{"formula": "YZnAsO", "sg": "P4/nmm", "xc": "HSE06", "volume per atom [Å³ per atom]": 17.3}
{"formula": "TiMg56Si7N48", "sg": "F222", "xc": "r2SCAN", "volume per atom [Å³ per atom]": 11.4}
{"formula": "silver bismuth oxide AgBiO2", "sg": "P21/m", "xc": "r2SCAN+D4", "volume per atom [Å³ per atom]": 17.5}
{"formula": "costibite CoSbS", "sg": "Pmn21", "lab value": "volume 17.15 Å³/atom (diffraction)", "xc": "r2SCAN+rVV10", "volume per atom [Å³ per atom]": 16.8}
{"formula": "bismuth iridium oxide BiIrO4", "sg": "C2/c", "xc": "r2SCAN", "volume per atom [Å³ per atom]": 12.3}
{"formula": "Pr7Ni3 intermetallic", "sg": "P63mc", "xc": "r2SCAN", "volume per atom [Å³ per atom]": 27.7}
{"formula": "Sr4AuZn3", "sg": "P4/mmm", "xc": "r2SCAN", "volume per atom [Å³ per atom]": 28.8}
{"formula": "thallium zinc tin selenide Tl2ZnSnSe4", "sg": "I-42m", "xc": "HSE06", "volume per atom [Å³ per atom]": 28.1}
{"formula": "Sb2O5S", "sg": "Aem2", "xc": "r2SCAN+rVV10", "volume per atom [Å³ per atom]": 14.7}
{"formula": "magnesium rhodium phosphide Mg2Rh3P", "sg": "Cmmm", "case": "no spin", "xc": "r2SCAN", "volume per atom [Å³ per atom]": 13.8}
{"formula": "Zr12Si4CO32", "sg": "P1", "case": "no spin", "xc": "r2SCAN", "volume per atom [Å³ per atom]": 10.7}
{"formula": "Ba2Zr3VF20", "sg": "P1", "xc": "r2SCAN", "volume per atom [Å³ per atom]": 14.9}
{"formula": "gold diantimonide", "sg": "C2/c", "lab value": "AuSb2 (Fm-3m): volume 24.57 Å³/atom (diffraction)", "xc": "r2SCAN", "volume per atom [Å³ per atom]": 27.7}
{"formula": "Ba2ScO3F", "sg": "Immm", "xc": "r2SCAN", "volume per atom [Å³ per atom]": 16.5}
{"formula": "Mn3BeSr8Ge8O4S24", "sg": "I-4", "xc": "r2SCAN", "volume per atom [Å³ per atom]": 23.2}
{"formula": "PbFe2O(PO4)2", "sg": "Pmc21", "xc": "r2SCAN+U", "volume per atom [Å³ per atom]": 12.8}
{"formula": "niobium sulfide Nb5S2", "sg": "I4/mmm", "xc": "r2SCAN+D4", "volume per atom [Å³ per atom]": 17.2}
{"formula": "magnesium beryllium tungsten oxide Mg15BeW8O40", "sg": "Cm", "xc": "r2SCANh", "volume per atom [Å³ per atom]": 11.7}
{"formula": "calcium cobalt oxide Ca2Co3O8", "sg": "C2/m", "xc": "PBEsol", "volume per atom [Å³ per atom]": 10.9}
{"formula": "zinc hafnium titanium oxide Zn12HfTi23O60", "sg": "Cm", "xc": "r2SCAN", "volume per atom [Å³ per atom]": 13.3}
{"formula": "ScMoO4", "sg": "Pbcn", "xc": "r2SCAN0", "volume per atom [Å³ per atom]": 11.3}
{"formula": "magnesium manganese molybdenum oxide MgMn2Mo3O12", "sg": "P2/c", "xc": "r2SCAN+U", "volume per atom [Å³ per atom]": 11.3}
{"formula": "alpha-dizinc pyrophosphate", "sg": "C2/c", "lab value": "volume 11.02 Å³/atom (350 K, diffraction)", "xc": "r2SCAN", "volume per atom [Å³ per atom]": 11.1}
{"formula": "strontium calcium vanadium oxide SrCa3V4O12", "sg": "Pm", "xc": "r2SCAN+U", "volume per atom [Å³ per atom]": 11.0}
{"formula": "indium aluminum nitride In3AlN4", "sg": "Cm", "xc": "HSE06", "volume per atom [Å³ per atom]": 14.1}
{"formula": "Bi24IrTe23Se24", "sg": "Cm", "xc": "r2SCAN+rVV10", "volume per atom [Å³ per atom]": 31.8}
{"formula": "TaO5As", "sg": "Pnma", "xc": "r2SCAN", "volume per atom [Å³ per atom]": 15.8}
{"formula": "Mn(IO3)2", "sg": "P21", "xc": "HSE06", "volume per atom [Å³ per atom]": 16.1}
{"formula": "scandium bismuth telluride Sc2BiTe", "sg": "P63/mmc", "xc": "r2SCAN+rVV10", "volume per atom [Å³ per atom]": 26.1}
{"formula": "La5Te5S2", "sg": "C2/m", "xc": "r2SCAN+rVV10", "volume per atom [Å³ per atom]": 33.3}
{"formula": "ilmenite potassium metaantimonate", "lab value": "volume 15.11 Å³/atom (diffraction)", "xc": "r2SCAN+rVV10", "volume per atom [Å³ per atom]": 15.2}
{"formula": "gallium zirconium selenide GaZrSe", "sg": "P4/nmm", "xc": "r2SCAN+rVV10", "volume per atom [Å³ per atom]": 19.2}